DFT results

In the lab, CSi (R3m) shows a volume of 10.33 Å³/atom (diffraction).
Task: estimate the DFT-LDA result for 4H-CSi (started as P63mc (form 2)).
Answer: volume 10.3 A^3/atom

Q: What does DFT (PBEsol) give for C<sub>3</sub>GeO<sub>8</sub> [No. 5] (+1.5% biaxial strain in the (001) plane)?
A: The calculated minimum vertical band gap is 3.938 eV.

Task: estimate the DFT (PBEsol) result for ordered Zr<sub>0.75</sub>Hf<sub>0.25</sub>O<sub>2</sub> [No. 115] (-2% biaxial strain in the (001) plane).
Answer: effective mass of electrons 0.86 m0

Q: What does PBE+D3(BJ) give for BiS<sub>3</sub>Sb [No. 8]?
A: The m<sub>h</sub>* (harmonic average over directions) is 0.329 m0.